{"formula": "IrAl₅", "sg": "Pmmm", "case": "(010)-plane biaxial strain: +2.4%, cell clamped out of plane", "xc": "GGA-PBEsol", "calculated bandgap energy [eV]": 0.00}
{"formula": "ordered In₀.₅Al₀.₅N", "sg": "Pmc2₁", "case": "(010)-plane biaxial strain: -0.8%", "measured": "In0.5Al0.5N (alloy, wurtzite, P63mc): optical gap 2.56 eV (film, sputtered on sapphire, degenerate n-type 10^20-10^21 cm-3, Burstein-Moss shifted)", "xc": "HSE03", "calculated bandgap energy [eV]": 2.33}
{"formula": "SnCu", "sg": "Cmcm", "xc": "WC", "calculated bandgap energy [eV]": 0.00}
{"formula": "Na₄Ni₃Pd₃", "sg": "Cm", "xc": "PBEsol+SOC", "calculated bandgap energy [eV]": 0.00}
{"formula": "In₂Ti₂O₇", "sg": "C2/m", "case": "(001)-plane biaxial strain: -3%, cell clamped out of plane", "xc": "LDA", "calculated bandgap energy [eV]": 3.30}
{"formula": "Sr₂RuGa", "sg": "R3m", "case": "(0001)-plane biaxial strain: -0.75%", "xc": "M06-SX", "calculated bandgap energy [eV]": 0.00}
{"formula": "YScGe₂O₇", "sg": "C2", "xc": "LDA (VWN)", "calculated bandgap energy [eV]": 4.10}
{"formula": "Ni₂C", "sg": "I4/mcm", "case": "pressurized to 8 GPa", "xc": "HSE", "calculated bandgap energy [eV]": 0.00}
{"formula": "VW", "sg": "Cmme", "case": "using the TaW cell parameters", "xc": "OFR2", "calculated bandgap energy [eV]": 0.00}
{"formula": "ScNi₄Cu", "sg": "F4̄3m", "case": "pressurized to 6 GPa", "xc": "WC", "calculated bandgap energy [eV]": 0.00}
{"formula": "InGaO₃ II", "measured": "InGaO3 (β-Ga2O3 type, C2/m): band gap 3.3 eV (approximate)", "xc": "DD-r2SCANH", "calculated bandgap energy [eV]": 4.36}
{"formula": "LaOsSi₃", "sg": "I4mm", "case": "(001)-plane biaxial strain: -3%", "xc": "HSE", "calculated bandgap energy [eV]": 0.00}
{"formula": "SrLa₂F₈", "sg": "C2/m", "xc": "r²SCAN", "remark": "doubtful: two programs disagree under PBEsol", "calculated bandgap energy [eV]": 7.25}
{"formula": "CoAgSn₄", "sg": "P4/mmm", "xc": "LAK", "calculated bandgap energy [eV]": 0.00}
{"formula": "MgBeZn2O4", "sg": "I-42m", "xc": "GW (G₀W₀@r2SCAN)", "calculated bandgap energy [eV]": 4.47}
{"formula": "Hf₂GaC", "sg": "R3̄m", "case": "using the Ti₂GaC cell parameters", "xc": "r2SCAN+rVV10", "calculated bandgap energy [eV]": 0.00}
{"formula": "PbLaS2F", "sg": "P4/nmm", "case": "on the lattice of BaLaS2F", "xc": "HISS+SOC", "calculated bandgap energy [eV]": 1.30}
{"formula": "reidite (ZrSiO₄)", "sg": "I4₁/a", "case": "(001)-plane biaxial strain: +2.4%, cell clamped out of plane", "measured": "unstrained ZrSiO4 (I41/amd): band gap 7.1 eV (estimate from synchrotron-excited luminescence spectra)", "xc": "HSE", "calculated bandgap energy [eV]": 5.75}
{"formula": "KNaLi2S2", "sg": "P4mm", "xc": "HSE", "calculated bandgap energy [eV]": 3.73}
{"formula": "NbPd₆Ga", "sg": "P4/mmm", "xc": "GGA-PBEsol", "calculated bandgap energy [eV]": 0.00}
{"formula": "K₂ZrRuO₆", "sg": "Amm2", "xc": "HSE", "calculated bandgap energy [eV]": 0.00}
{"formula": "WTaC₂", "sg": "Pmm2", "xc": "GGA-PBEsol", "calculated bandgap energy [eV]": 0.00}
{"formula": "Y₂Pt₂In", "sg": "Immm", "xc": "SCAN+rVV10", "calculated bandgap energy [eV]": 0.00}
{"formula": "Cu₂Te₂S", "sg": "C2/m", "case": "(001)-plane biaxial strain: -3%", "xc": "optB86b-vdW", "calculated bandgap energy [eV]": 0.00}
{"formula": "MgZn3Se4", "sg": "Pm", "xc": "GW (G₀W₀@HSE06)", "calculated bandgap energy [eV]": 3.23}
{"formula": "TiSnO4", "sg": "I-4m2", "xc": "r2SCANh+SOC", "calculated bandgap energy [eV]": 3.64}
{"formula": "gamma-InSe", "sg": "R3m", "case": "shear strain of +1.12% between the [11̄00] and [112̄0] directions", "measured": "unstrained InSe (rhombohedral, R3m): band gap 1.32 eV (indirect)", "xc": "GW (G₀W₀@r2SCAN)", "calculated bandgap energy [eV]": 1.43}
{"formula": "Ba₂SrS₃", "sg": "Immm", "xc": "HSE", "calculated bandgap energy [eV]": 3.17}
{"formula": "scheelite-type SrMoO₄", "sg": "I4₁/a", "case": "(001)-plane biaxial strain: -0.75%", "xc": "HSE", "calculated bandgap energy [eV]": 5.27}
{"formula": "primitive-mixed CuAu Cu₂ZnSnS₄", "case": "(001)-plane biaxial strain: -2.4%", "xc": "r2SCAN+D3(BJ)", "calculated bandgap energy [eV]": 0.23}
{"formula": "AuGaSnS4", "sg": "I-4", "case": "on the lattice of AgGaSnS4", "xc": "HSE", "calculated bandgap energy [eV]": 1.83}
{"formula": "MgHgS2", "sg": "R-3m", "case": "-0.5% biaxial strain in the (0001) plane", "xc": "GGA-PBEsol", "calculated bandgap energy [eV]": 1.53}